formula	symmetry	system	measured	method	remark	calculated min. direct gap [eV]
Zr2Ba3S7	I4/mmm	-2.4% equibiaxial strain in (001)	unstrained Zr2Ba3S7 (P42/mnm): band gap 1.28 eV (single crystal, 295 K, photoluminescence peak)	PBE	-	0.732
ScSbSe2Te	R3m	-	-	PBE+D3(BJ)	-	0.627
Cs2SiP2	Ibam	uniaxially strained by -1.5% along [010]	-	PBE	-	1.622
ordered W0.5Mo0.5Se1.5Te0.5	P3m1	uniaxially strained by -1.5% along [11-20]	-	GW (G0W0@PBE)	doubtful	1.299
zinc-blende aluminum phosphide	F-43m	-	smallest direct gap 3.63 eV (zincblende, at zone centre, extrapolated to 0 K)	HSE06@PBE	-	4.157
ordered Al0.5In0.5CuO2	P-3m1	-	-	PBE+D3	-	1.406
zinc-blende Si0.5Ge0.5	-	-	-	HSEsol	-	2.188
Cs2Al2SO3	R-3m	+1.5% biaxial strain in the (0001) plane, other dimensions held	-	HSE06@PBE	-	4.508
h-MgO	P63/mmc	started as P63/mmc	MgO (rock-salt, Fm-3m): band gap 7.8 eV (approximate)	HSE06@PBE	-	5.199
cubic rubidium germanium iodide	-	at the lattice parameters of CsGeI3	-	WC	-	0.490
HgCaMg2O4	R3m	-	-	HSE06	-	2.688
antimony telluroiodide	P21/c	-	-	PBE0@PBE	-	1.886
FeCaSi2O6 hedenbergite	-	spin-paired calculation	-	HSE06	-	4.486
AlScGa4In2Se12	P1	-	-	PBE	-	0.887
InPS4	I-4	at 4 GPa	InPS4 (I-4) at ambient pressure: band gap 3.44 eV	r²SCAN	-	2.850
SnHfS3Se	P3m1	-	-	HSE06@PBE	-	2.289
β-magnesium arsenide	P-3m1	-	Mg3As2 (cubic, Ia-3): band gap 2.6 eV	PBE0	-	2.380
ordered Mg0.5Zn0.5TiO3	R3	-	-	PBE	-	3.292
SZO	Pnma	-	-	r²SCAN	-	4.335
rock-salt scandium nitride	Fm-3m	-	smallest direct gap 2.1 eV (rock-salt)	B3LYP	-	2.423
GeSi2	P-3m1	uniaxially strained by +2.4% along [1-100]	-	PBEsol	-	0.875
Ca2BaS3	P-3m1	at the lattice parameters of BaSr2S3	-	RPBE	-	2.991
8H-SiC	P63mc	-	SiC (3C, F-43m): smallest direct gap 6.0 eV (298 K)	HSE06@PBE	-	3.890
ordered W0.5Mo0.5O3	P4mm	-1% equibiaxial strain in (001)	-	HSE06@PBE	-	1.807
GeSi11	P-4m2	-	-	HSEsol	-	1.185
ZrCl4	P2/c	-1.5% uniaxial strain along [010]	-	PBE+D3(BJ)	-	3.568
ordered Hf0.25Zr0.75S2	P-43m	-	-	HSE06@PBE	-	2.110
Ti2PbBaO6	Pmm2	-	-	r²SCAN	doubtful: it relaxed to a cell whose proportions differ from the given one's by over 8%	2.536
CdPb5S4Se2	C2/m	-	-	PBE	-	0.923
MoHfCaO6	F-43m	-	-	PBE0@PBE	-	3.783
PbGeSiO6	P2	-	-	HSE06@PBE	-	3.366
defect chalcopyrite cadmium gallium selenide	I-4	-1.5% equibiaxial strain in (001)	unstrained CdGa2Se4 (I-4): smallest direct gap 2.43 eV (direct, optical absorption)	HSE06@PBE	-	2.095